Crystal  Symmetry  Theory  Result  observed
PdSrH6  #166  PBEsol  elastic Debye temperature 376.9 K  -
SiO2  #182  r2SCAN+D4  volume 16 Å³ per atom  SiO2 (P3221): volume 12.56 Å³/atom (diffraction)
KNa2  #194  PBEsol  density 1.009 g/cm³; mean distance to the nearest neighbour 3.869 Å; lattice constant a 7.330 Å; lattice constant c 12.04 Å; mean distance from the K site to its 16 nearest neighbours 4.353 Å  a = 7.48, c = 12.27 Å (MgZn2 type (C14))
Mo3Ti  #63  PBEsol  resistivity at 300 K 7 μΩ cm  -